Simulation summary

compound, space group, system, functional, remark, calculated band gap [eV], measured
TiSi3C4, "P3m1, No. 156", -, AM05, -, 0.99, -
Cr2SbTe, P-6m2, "(11-20) surface, 8.0 Å film", HSEsol, -, 0.00, -
SnGeTe2, Cm, "(010) surface, 4.3 Å film", hybrid DFT (HSE06), -, 0.87, -
Co, -, "(0001) film, approximately 12 Å thick, with Ir on the outermost Co sites", PW91, -, 0.00, -
Sn4S5Se3, "Cm, No. 8", "sheet, 2-layer stack", optB88-vdW, -, 0.84, "bulk SnS1.25Se0.75 (alloy, P-3m1): optical gap = 1.71 eV (300 K, piezoreflectance)"
GaAlN2, "Pmn21, No. 31", -, HSE06@PBE, -, 4.28, -
AuCuSn2, "Imm2, No. 44", "(010) surface plane, 16.0 Å thick film", DFT (LDA), -, 0.00, -
W3S4Se2, "Cm, No. 8", "sheet, 1 layer thick", PBE+D3(BJ), -, 1.85, -
GeIBr, -, sheet, hybrid DFT (HSE06), -, 2.68, -
GaAs, -, -, HSE03, -, 0.86, "band gap = 1.42 eV (zincblende, 300 K, spectroscopic ellipsometry)"
rock-salt MnO, -, "(001) surface plane, 10.8 Å thick film", DFT-PBEsol, not the ground state, 0.00, bulk MnO (Fm-3m): band gap = 3.6 eV (298 K)
SiO2, -, "(001) film, ca. 7 Å thick", HSE06@PBE, -, 5.45, -
AlAs, -, "(110) film, about 12 Å thick", DFT (r2SCAN), -, 1.36, -
GaAlAsSb, P3m1, "(11-20) surface, 6.3 Å film", DFT (LDA), -, 0.43, -
Cd2SSe, P3m1, "(11-20) surface, 4.2 Å film", GLLB-SC, -, 4.05, -
Pt3ZnS5O, "Amm2, No. 38", -, DFT (r2SCAN), -, 0.00, -